{"compound": "K4ZnSb2", "space_group": "C2221", "method": "HSE06@PBE", "computed minimum vertical band gap [eV]": 1.524}
{"compound": "HfZr2O6", "space_group": "C2", "system": "+2.4% uniaxial strain parallel to [100]", "method": "GGA-PBEsol", "longest center-to-vertex distance in the O coordination polyhedron [Å]": 1.961, "mean ε_trans [%]": -0.903}
{"compound": "ScInAlN3", "space_group": "P3m1", "method": "revPBE", "computed minimum vertical band gap [eV]": 2.256}
{"compound": "α-NaS", "space_group": "P-62m", "method": "PET-MAD-S 1.6 (machine-learned potential)", "V/N [Å^3/atom]": 22, "experiment": "NaS (R-3m): volume 26.23 Å³/atom (diffraction)"}
{"compound": "Ti", "space_group": "Fm-3m", "method": "r²SCAN", "K0 [GPa]": 113, "experiment": "Ti (P63/mmc): bulk modulus 105 GPa (polycrystal, 298 K)"}
{"compound": "iron(II) oxide", "space_group": "Fm-3m", "system": "initial structure: R-3m", "method": "GGA-PBEsol", "V/N [Å^3/atom]": 10, "experiment": "volume 10.12 Å³/atom (298 K, diffraction)"}
{"compound": "CuC5N3H4S", "space_group": "P21", "system": "+0.5% equibiaxial strain in (001)", "method": "PBE+D3(BJ)", "electron effective mass m* [mₑ]": 5.46}
{"compound": "ordered Mg0.5Zn0.5Te", "space_group": "P3m1", "method": "GGA-PBEsol", "lowest zone-center optical phonon frequency (negative if imaginary) [cm^-1]": 35.06}
{"compound": "mercuric fluoride", "space_group": "P42/mnm", "method": "PET-MAD-S 1.6+D3(BJ) (machine-learned potential)", "V/N [Å^3/atom]": 17, "experiment": "HgF2 (Fm-3m): volume 14.17 Å³/atom (diffraction)"}
{"compound": "alpha-cristobalite silica", "space_group": "P41212", "system": "uniaxially strained by -1.5% along [001], zero transverse strain", "method": "HSE06@PBE", "computed electronic band gap [eV]": 7.3, "experiment": "unstrained SiO2 (quartz, P3121): band gap 9.0 eV (approximate)"}
{"compound": "KTaO3", "space_group": "Pm-3m", "method": "GGA-PBEsol", "lowest zone-center optical phonon frequency (negative if imaginary) [cm^-1]": 83.00}
{"compound": "InAl2N3", "space_group": "P63mc", "method": "GGA-PBE", "V/N [Å^3/atom]": 12}
{"compound": "δ-iron selenide", "system": "-1.5% equibiaxial strain in (0001)", "method": "PET-OMat-S (machine-learned potential)", "V/N [Å^3/atom]": 17, "experiment": "unstrained FeSe (P63/mmc): volume 17.06 Å³/atom (diffraction)"}
{"compound": "SrPb2TeO6", "space_group": "Fm-3m", "method": "GGA-PBE", "remark": "doubtful", "reciprocal of the direction-averaged inverse hole effective mass [mₑ]": 2.129}
{"compound": "AgAl5Te8", "space_group": "F-43m", "method": "PET-MAD-S 1.6 (machine-learned potential)", "V/N [Å^3/atom]": 28}
{"compound": "ordered Si1.5Ge1.5N4", "space_group": "Pm", "system": "+2.25% equibiaxial strain in (010)", "method": "GGA-PBEsol", "remark": "doubtful", "energy relative to the unstrained structure [meV per atom]": 15.89}